Simulation summary

BaB6 (Pm-3m, No. 221) | HSEsol | lattice constant a: 4.237 Å [measured: a = 4.262 Å]
Fe3C-type Pd3Si | optB86b-vdW | volume: 14.5 Å³/atom
EuSe2 (I4/mcm, No. 140) | r2SCAN0 | computed least direct gap: 2.69 eV
Sr2Nb2O7 (Cmc21, No. 36) | PBEsol (remark: of the electrons alone, at long wavelengths) | refractive index: 2.20 | birefringence: 0.145 [measured: refractive index 2.06 (at 589 nm, least principal value)]
ZrTe3O8 (Ia-3, No. 206) | r2SCAN+D4 | lattice constant a: 11.286 Å [measured: a = 11.308 Å (293 K, diffraction)]
CaZn2N2 (P-3m1, No. 164) | r2SCAN0 | lattice constant a: 3.432 Å | lattice constant c: 5.949 Å [measured: a = 3.464, c = 6.01 Å (powder X-ray diffraction)]
LiH (Fm-3m, No. 225), at the r²SCAN equilibrium geometry | AFQMC | cohesive energy: 2.48 eV per atom [measured: cohesive energy 467.56 kJ/mol (298.15 K, atomisation enthalpy at 298 K)]
B1 SrSe | HSE06+D3 | isotropic shear modulus: 32.2 GPa | isotropic Young's modulus: 79.3 GPa | isotropic Poisson's ratio: 0.231 | elastic constant C11: 121 GPa | elastic constant C12: 13.1 GPa | elastic constant C13: 13.1 GPa
spinel Si3N4 | r2SCAN+D3 | volume: 8.2 Å³/atom [measured: Si3N4 (P63/m): volume 10.39 Å³/atom (200 K, diffraction)]
clinopyroxene LiCrGe2O6 (P21/c, No. 14) | MS2 | volume: 10.8 Å³/atom [measured: volume 10.79 Å³/atom (295 K, diffraction)]
B1 CdO | PBEsol | lattice constant a: 4.690 Å [measured: a = 4.69 Å]
L12 CrPt3 | PBE | lattice constant a: 3.914 Å [measured: a = 3.874 Å (quoted Cr-Cr distance along the cube edge)]